First-principles data

PBE0 run on Ba2LaF7 (space group Immm) finished: volume per atom = 16.7 Å³/atom
r2SCAN+DMFT at 600 K run on Ni2Pd3 (space group I4/mmm), double counting: following, bands: r2scan, kelvin: 600 finished: magnetic-ion contribution to the states at the poorer edge of the DMFT gap (0 if there is no gap or a wide band sets it) = 0.00 %
r2SCAN run on Sc3Fe3Si2B (space group P-62m) finished: formation enthalpy = -0.46 eV/atom
HSE06, with r2SCAN's spin-orbit correction run on Cu2MgGeSe4 (space group Pmn2_1), light: sun, lifetime: 1, gap: HSE06, bands: semilocal finished: calculated absorber band gap in the cell = 1.35 eV
r2SCAN run on Sc2O3 (space group Pc), no spin finished: density = 3.80 g/cc, cohesive energy = 7.11 eV/atom; vs experiment: Sc2O3 (Ia-3): cohesive energy = 7.03 eV per atom (with the zero-point motion left in, extrapolated to 0 K, from enthalpies of formation and atomisation); Sc2O3 (cubic, Ia-3): density = 3.86 g/cm³ (293 K)
r2SCAN+U run on SrFeSi2O6 (space group C222_1) finished: largest atomic magnetic moment = 3.35 μB, magnetization = 0.00 T, energy by which FM order is favored over the best competing order = -2 meV per magnetic atom
r2SCAN+rVV10 run on Si3O4N2H2 (space group C2/c) finished: density = 2.46 g/cc, energy relative to the most stable decomposition products = 17 meV atom⁻¹, cohesive energy = 5.67 eV/atom
r2SCAN+U run on CaY2NiO5 (space group Pnma) finished: largest atomic magnetic moment = 1.63 μB, magnetization = 0.00 T, energy by which FM order is favored over the best competing order = -28.7 meV per magnetic atom
HSE06 run on Li6BeV3O3H6F23 (space group R3) finished: volume per atom = 21.5 Å³/atom
r2SCAN run on Zn3TiO5 (space group Pmn2_1) finished: volume per atom = 11.1 Å³/atom
r2SCAN+rVV10 run on LaGeO2(PO4) (space group P-1) finished: volume per atom = 12.2 Å³/atom
HSE06 run on orthorhombic LaTiO3 (space group Pnma) finished: calculated minimum direct band gap = 2.05 eV, density = 6.26 g/cc, energy relative to the most stable decomposition products = -38 meV atom⁻¹; vs experiment: band gap = 0.2 eV (orthorhombic perovskite, Pbnm)
r2SCAN+rVV10 run on Ga5As4P (space group P6_3/mmc) finished: density = 5.06 g/cc, energy relative to the most stable decomposition products = 260 meV atom⁻¹, cohesive energy = 3.29 eV/atom, N(EF) = 0.32 per eV per atom
r2SCAN run on Ca3ScAlSb4 (space group Pnma) finished: volume per atom = 29.2 Å³/atom
r2SCAN run on Tl2BaTe2O8(0001) slab (space group R-3m) finished: valence band maximum below the vacuum level = 6.45 eV
r2SCAN run on BaCrS3 (space group P2_12_12_1) finished: formation enthalpy = -1.40 eV/atom
HSE06 run on Gd2Si2O7 (space group Pnma) finished: calculated bandgap energy = 6.87 eV
r2SCAN run on NiTh5N4(101) slab (space group Cmcm), no spin finished: surface formation energy = 1.29 J/m^2
r2SCAN+rVV10 run on ScSbS3 (space group Pnma) finished: net magnetization = 0.00 μ_B/atom
r2SCAN+U run on NiFe2SiO6 (space group Pna2_1) finished: density = 4.71 g/cc, energy relative to the most stable decomposition products = 66 meV atom⁻¹
r2SCAN+rVV10 run on Cu4HgSi2Te7 (space group C2) finished: formation enthalpy = -0.11 eV/atom
r2SCAN run on SiB2O5 (space group P2_12_12_1) finished: density = 2.78 g/cc, energy relative to the most stable decomposition products = 74 meV atom⁻¹, cohesive energy = 6.56 eV/atom
r2SCAN run on Cr2AsP (space group Pmmn) finished: density = 5.58 g/cc, energy relative to the most stable decomposition products = -4 meV atom⁻¹, N(EF) = 0.36 per eV per atom
r2SCAN run on LaPtSb (space group F-43m) finished: net magnetization = 0.00 μ_B/atom